With r²SCAN, we obtain for ordered Y2Si0.5Ge0.5Te (space group P2/m) a lattice constant a of 7.343 Å, a lattice constant b of 4.239 Å, a lattice constant c of 7.520 Å, a density of 5.338 g/cm³ and a mean distance to the nearest neighbour of 2.962 Å.
With r²SCAN, we obtain for Ni4RhTa (space group F-43m) ((111) biaxial strain, ε = +2%) a lattice constant a of 6.641 Å, a density of 11.77 g/cm³, a mean distance to the nearest neighbour of 2.446 Å, a shortest distance from Ta to its first shell of neighbours of 2.723 Å, a longest distance from Ta to its first shell of neighbours of 2.905 Å and a strain normal to the (111) plane of -1.604 %.
With GGA-PBEsol, we obtain for Co2GePtSi (space group Amm2) (under 4 GPa) a lattice constant a of 5.080 Å, a lattice constant b of 3.425 Å, a lattice constant c of 7.780 Å, a density of 10.15 g/cm³, a mean distance to the nearest neighbour of 2.351 Å and a shortest distance from Co to its first shell of neighbours of 2.294 Å.
With HSE06, we obtain for Ga2AlN3 (space group P3m1) (+2% biaxial strain in the (0001) plane) a lattice constant a of 3.220 Å, a lattice constant c of 15.20 Å, a density of 5.074 g/cm³, a mean distance to the nearest neighbour of 1.933 Å, a shortest distance from Al to its first shell of neighbours of 1.895 Å and a longest distance from Al to its first shell of neighbours of 1.937 Å.
Calculations on ordered ZnS0.25Se0.5Te0.25 (space group R3m) with r²SCAN yield a lattice constant a of 4.041 Å, a lattice constant c of 39.56 Å, a density of 5.157 g/cm³ and a mean distance to the nearest neighbour of 2.432 Å.
Calculations on Ge2HgS2Te (space group P-3m1) with r²SCAN yield a lattice constant a of 4.006 Å, a lattice constant c of 9.634 Å, a density of 6.667 g/cm³, a mean distance to the nearest neighbour of 2.764 Å, a shortest distance from S to its first shell of neighbours of 2.709 Å and a longest distance from S to its first shell of neighbours of 2.811 Å.
When C6H4BrNO (P21) is measured, a = 6.436, b = 3.837, c = 12.878 Å (single crystal, 100 K, single-crystal diffraction, on the paper's own axes). Calculations on C6H4BrNO (space group P2_1) (under 8 GPa) with HSE06+D3 yield a lattice constant a of 6.525 Å, a lattice constant b of 3.466 Å, a lattice constant c of 10.94 Å, a density of 2.635 g/cm³, a mean distance to the nearest neighbour of 1.205 Å and a shortest distance from C to its first shell of neighbours of 1.073 Å.
Calculations on Cu7Fe (space group I4/mmm) with GGA-PBEsol yield a lattice constant a of 5.055 Å, a lattice constant c of 7.187 Å, a density of 9.053 g/cm³ and a mean distance to the nearest neighbour of 2.527 Å.
With GGA-PBEsol, we obtain for CuGeTm (space group P6_3mc) (uniaxial [11-20] strain of +1.2%) a lattice constant a of 4.195 Å, a lattice constant c of 7.164 Å, a density of 9.224 g/cm³, a mean distance to the nearest neighbour of 2.597 Å, a shortest distance from Cu to its first shell of neighbours of 2.432 Å and a longest distance from Cu to its first shell of neighbours of 2.446 Å.
With r²SCAN, we obtain for Sr4In2Zn6Sn3Ge5 (space group Fmm2) (+1.5% biaxial strain in the (001) plane) a lattice constant a of 9.302 Å, a lattice constant b of 9.411 Å, a lattice constant c of 21.59 Å, a density of 5.945 g/cm³, a mean distance to the nearest neighbour of 2.792 Å and a shortest distance from Zn to its first shell of neighbours of 2.465 Å.
When CoIn2 (CuMg2 type, Fddd) at ambient pressure is measured, the density is 8.68 g/cm³. When CoIn2 (Fddd) is measured, a = 5.3, b = 9.405, c = 17.858 Å (295 K, X-ray diffraction, on the paper's own axes). With r²SCAN, we obtain for CoIn2 (space group Fddd) (under 5 GPa) a lattice constant a of 5.102 Å, a lattice constant b of 9.304 Å, a lattice constant c of 17.42 Å, a density of 9.271 g/cm³, a mean distance to the nearest neighbour of 2.622 Å and a shortest distance from Co to its first shell of neighbours of 2.614 Å.
With GGA-PBEsol, we obtain for AuCu2Hf3Zn3 (space group P-62m) a lattice constant a of 6.932 Å, a lattice constant c of 3.471 Å, a density of 12.13 g/cm³ and a mean distance to the nearest neighbour of 2.598 Å.
Calculations on AgCoTi6 (space group I4/mmm) with GGA-PBEsol yield a lattice constant a of 4.268 Å, a lattice constant c of 13.61 Å, a density of 6.084 g/cm³ and a mean distance to the nearest neighbour of 2.700 Å.
Calculations on NbO8ScTaY (space group P2) (uniaxial [100] strain of +1%) with r²SCAN yield a lattice constant a of 5.035 Å, a lattice constant b of 5.619 Å, a lattice constant c of 5.166 Å, a density of 6.098 g/cm³, a mean distance to the nearest neighbour of 1.962 Å and a shortest distance from Y to its first shell of neighbours of 2.203 Å.
With HSE06, we obtain for CdPbSTe (space group R3m) a lattice constant a of 4.252 Å, a lattice constant c of 41.52 Å, a density of 7.343 g/cm³, a mean distance to the nearest neighbour of 2.948 Å, a shortest distance from Cd to its first shell of neighbours of 2.810 Å and a longest distance from Cd to its first shell of neighbours of 3.044 Å.
Calculations on ZrIrCo (space group Imma) (-1% biaxial strain in the (010) plane) with r²SCAN yield a lattice constant a of 4.862 Å, a lattice constant b of 5.271 Å, a lattice constant c of 6.981 Å, a density of 12.71 g/cm³, a mean distance to the nearest neighbour of 2.593 Å and a shortest distance from Co to its first shell of neighbours of 2.431 Å.